Within r2SCAN meta-GGA, the (001) Al4Ge2RhSm2 surface [I4/mmm, #139] is found to have an adsorption energy of OH calculated with the r²SCAN functional of -1.81 eV, an adsorption energy E_ads of Cl at the r2SCAN level of -2.71 eV and a r2SCAN adsorption energy of Cl relative to that of OH of -0.908 eV.
ordered Mg0.5Cd0.5O [R-3m, #166] was studied in r2SCAN meta-GGA, where its electronic contribution to the dielectric constant from r2SCAN equals 4.15.
ZnC4N2H14Br4 [P21/c, #14] was studied in r²SCAN+D4, where its magnetization M equals 0.00 Bohr magnetons per atom.
CaCoOTe [P63mc] was studied in r²SCAN+U, where its bulk modulus B_0 equals 55 GPa.
A Bi_Se center in BeMgSe2 [I-42d, #122] was studied in the study of a defect (r²SCAN, against HSE06's band edges), where its defect formation enthalpy at mid-gap E_F under the growth conditions most favourable to the defect equals 2.17 eV.
CaSb4Te7 [P-3m1, #164] was studied in r²SCAN+rVV10, where its magnetization M equals 0.00 Bohr magnetons per atom.
A C_i center in Hf2N2Zr [R-3m, #166] was studied in r2SCAN meta-GGA (remark: with one N atom pushed out of its site, with the framework broken), where its binding energy for single-C insertion equals 1.51 eV.
Within r2SCAN meta-GGA, the (210) B2 MnV surface is found to have a surface energy γ of 2.42 J/m^2.
BaCoSi2 [Cmcm] was studied in r2SCAN meta-GGA, where its largest atomic magnetic moment equals 1.33 μ_B, its μ_0M_s equals 0.00 T, its absolute spin polarisation at the Fermi level equals 0.00 % and its energy of the lowest non-ferromagnetic order relative to the ferromagnetic state equals -30 meV per magnetic atom.
the (001) Ge4Sc2Ti3 surface [Pnma, #62] was studied in r2SCAN meta-GGA, where its E_vac − E_F equals 4.03 eV.
lanthanum vanadium trioxide [Pnma, #62] was studied in r2SCAN meta-GGA, where its G equals 73 GPa and its Young's modulus (Y) equals 194 GPa.
GeLa4Pd3Sb8 [P-42m, #111] (spin polarization neglected) was studied in r²SCAN+rVV10, where its E_f equals -0.91 eV atom⁻¹.
Within a hydrogen-like model (on r²SCAN+rVV10's band mass), As on Te's site in Cd2ZnTe3 [Cc] (remark: a hydrogen-like estimate) is found to have an acceptor transition level relative to the valence band maximum of 0.05 eV and a depth ΔE of the deepest defect level from the closer of E_c and E_v of 0.05 eV.
The (100) surface of LiGe2Te3 [Pnma] was studied in r²SCAN+rVV10, where its surface energy γ equals 0.24 J/m^2.
Within HSE06 hybrid DFT, HfNbO4 [C2/m, #12] is found to have a calculated smallest direct band-gap energy E_g,dir of 1.64 eV.
NZn3Zr3 [Fd-3m, #227] was studied in r2SCAN meta-GGA, where its volume per atom equals 15.7 Å3/atom.
Ge2P2S6 [R-3, #148] was studied in G0W0 from r²SCAN (with r²SCAN's spin-orbit coupling added), where its calculated lowest direct energy gap at the G0W0 level including spin–orbit interaction equals 2.70 eV and its calculated E_g,dir − E_g (G0W0+SOC) equals 0.46 eV.
CoFe14Ga [Cmmm, #65] was studied in r2SCAN meta-GGA, where its crystallographic density D_x equals 8.02 g/cm3, its energy above the convex hull of competing phases equals 6 meV/atom, its energy of cohesion equals 4.62 eV atom⁻¹ and its DOS(E_F) equals 0.45 per eV per atom.
Within r2SCAN meta-GGA, Cd7Cs8F48In8Ru [Cm, #8] is found to have a volume per atom of 18.0 Å3/atom.
Within an optimally tuned hybrid (PBE-based, with a spin-orbit correction), Ca4Sb2Te [I-42d, #122] is found to have a calculated E_g^dir − E_g (optimally tuned hybrid) of 0.25 eV.
Within r²SCAN+rVV10, the (10-11) Hf5Si3 surface [P63/mcm, #193] is found to have an E_vac − E_F of 3.71 eV.
monoclinic HfO2 [P21/c] (temperature: 300) was studied in Boltzmann equation in the hybrid HSE06, where its average κ_L at 300 K (HSE06, BTE) equals 12.13 W m-1 K-1, its lattice thermal conductivity along the least conductive direction at 300 K (BTE, HSE06) equals 10.32 W m-1 K-1, its ratio of κ_L along the most conductive direction to that along the least conductive at 300 K (Boltzmann transport, HSE06) equals 1.28, its mode-averaged relative phonon linewidth ⟨Γ/ω⟩ (HSE06 + BTE, 300 K) equals 1.40 % and its ratio of coherences' conductivity κ_C to total lattice thermal conductivity at 300 K (Boltzmann equation, HSE06) equals 3.00 %. In experiments on it, the thermal conductivity is 1.14 W/(m K) (monoclinic).
Within r2SCAN meta-GGA, the (111) surface of K(HF)(H2PO4) [P21/c] is found to have a surface energy γ of 0.22 J/m^2.
Within r2SCAN meta-GGA, La2Ni7 [R-3m, #166] (remark: the magnetic order is undecided) is found to have a largest atomic magnetic moment of 0.46 μ_B, a μ_0M_s of 0.12 T, an absolute spin polarisation at the Fermi level of 42 % and an energy of the lowest non-ferromagnetic order relative to the ferromagnetic state of 1 meV per magnetic atom. Experiment gives La2Ni7 (P63/mmc) a saturation moment per atom of 0.06778 μB (polycrystal, in a saturating field, 5 K, magnetisation to 9 T). Experiment gives La2Ni7 (hexagonal Ce2Ni7 type, P63/mmc) an ordered moment of 0.08 μB (powder, for Ni, magnetization curves).